Simulation summary

| formula | symmetry | system | functional | remark | result | experiment |
|---|---|---|---|---|---|---|
| rhombohedral BN | - | free-standing 2D crystal, 2 layers | HSE06 | - | calculated lowest direct band-gap energy E_dir 5.949 eV | BN (hexagonal (h-BN), P63/mmc): smallest direct gap 6.4 eV (film, 300 K, photocurrent spectroscopy) |
| Ag2PbO2 | #15 | N_O, 12.5% N | PW91 | doubtful: the moment doesn't fit the electron count, so bands are partly filled on this k-mesh | net spin magnetic moment per cell 0.804 μ_B; largest local spin magnetic moment μ_spin 0.378 μ_B | - |
| Si4Ge3C | #215 | - | SevenNet-l3i5 (machine-learned potential) | - | average volume per atom 18.7 Å3/atom | - |
| ScRuP | P-62m | neutral P vacancy (next to 3 Ru and 6 Sc), 27-atom cell, from the pure elements | MACE-MPA-0 (machine-learned potential) | - | formation enthalpy 3.87 eV | - |
| SnGe2Si2 | #8 | - | r2SCAN | - | calculated largest eigenvalue gap in the neighborhood of the Fermi level 0.492 eV; calculated energy gap between occupied and unoccupied states 0.492 eV | - |
| ScInAl2N4 | #160 | C_N (next to 3 Al and 3 In), 1 in 16 | PBE | - | a-axis length 3.087 Å; unit-cell parameter c 30.43 Å; average nearest-neighbor distance at the 6-coordinate dopant site 2.217 Å; relative variation of the volume per atom 0.837 % | - |
| PdTeSe | #156 | V_Pd^0, 27-atom cell | PBE | - | D(E) averaged from about 0.4 eV below to about 0.4 eV above EF 0.445 states/eV per atom | - |
| MnCoNi2 | F-43m | - | MACE-MPA-0 (machine-learned potential) | - | average volume per atom 11.4 Å3/atom | - |
| Mg3Zn5O8 | #156 | Ag_Zn (site 5 of 5), 1 in 15 | SevenNet-l3i5 (machine-learned potential) | - | substitutional energy 3.59 eV | - |
| FeOCl-type HfNCl | - | free-standing 2D crystal, 2 layers | PBE+D3(BJ) | - | cleaving energy 0.25 J m⁻² | - |
| SnPbCGe | #160 | - | PBEsol | - | mass per unit volume 7.714 g/cm^3; mean nearest-neighbour distance 2.345 Å; mean nearest-neighbor distance dNN(Pb) 2.360 Å; mean nearest-neighbor distance dNN(Sn) 2.126 Å | - |
| SnSi2CGe2 | Cm | (010) surface, 5.5 Å film | PET-MAD-S 1.6 (machine-learned potential) | - | surface energy γ 1.01 J m⁻² | - |
| MgZn3S4 | P3m1 | (11-20) surface, 3.8 Å film | PBEsol | - | ionization potential (IP) 6.42 eV | - |
| Ta2SiGe | #25 | V_Ta^0 (next to 4 Ge, 2 Si and 6 Ta), 32-atom cell | LDA | - | D(E) averaged from about 0.4 eV below to about 0.4 eV above EF 0.522 states/eV per atom | - |
| MoSeS | - | free-standing 2D crystal | WC | doubtful: it includes the strain energy of another functional's geometry | mixing enthalpy ΔH_mix with respect to MoS2 and MoSe2 in the same 2D structure -1.350 meV atom⁻¹ | - |
| B1 ScSb | - | (001)-oriented surface, 11.5 Å film | LDA | - | mean nearest-neighbour distance 2.838 Å; geometric slab thickness excluding atomic radii 8.891 Å; shortest interatomic distance 2.797 Å | - |
| CdZnSe2 | #156 | - | HSE06 | - | calculated largest eigenvalue gap in the neighborhood of the Fermi level 1.814 eV; calculated energy gap between occupied and unoccupied states 1.814 eV | CdZnSe2 (alloy, F-43m): band gap 2.1 eV (experimental value quoted from Adachi's 2009 compilation) |
| SrH2 | - | film with its surfaces parallel to the (111) planes, about 10 Å thick | PBE | - | ionization potential (IP) 4.19 eV | - |
| InSb3Te6 | - | V_Te^0 (site 1 of 6) in a sheet, 20-atom cell, from the pure elements | PBEsol | - | formation enthalpy 1.17 eV | - |
| FeCo6Pt | P4/mmm | neutral Pt vacancy, 32-atom cell | PBEsol | - | mean outward NN displacement Δr around the defect -0.080 Å; maximum host-atom displacement Δr_max 0.116 Å | - |
| Au | - | (111)-oriented surface, 4.7 Å film | PBE+D3 | - | D(E) averaged from about 0.2 eV below to about 0.2 eV above EF 0.316 states/eV per atom | - |
| GaSb | - | (110)-oriented surface, 6.6 Å film | PET-OMat-S+D3(BJ) (machine-learned potential) | - | surface energy γ 0.68 J m⁻² | - |
| TiSnS4 | #10 | free-standing 2D crystal, 2 layers | vdW-DF | - | CBM depth below vacuum 6.53 eV | - |
| Ga2PAs | #5 | Ge_P (site 3 of 3), 1 in 9 | SevenNet-0 (machine-learned potential) | - | substitutional energy 0.96 eV | - |